Simulation summary

| Crystal | Symmetry | System | Functional | Volume [Å³/atom] | experimental value |
|---|---|---|---|---|---|
| rock-salt SnSe | Fm-3m | - | r2SCAN+rVV10 | 26.6 | volume = 27.27 Å³/atom (diffraction) |
| trigonal ordered Sc$_{0.5}$Ga$_{0.5}$N | P3m1, No. 156 | at 10 GPa | DFT (LDA) | 11.8 | - |
| rhombohedral C2 Hf1 Ti1 W1 | R3m, No. 160 | - | MACE-MPA-0 (machine-learned potential) | 12.4 | - |
| cubic Ge2 Si1 | Fm$\bar{3}$m, No. 225 | - | DFT-PBE | 20.0 | - |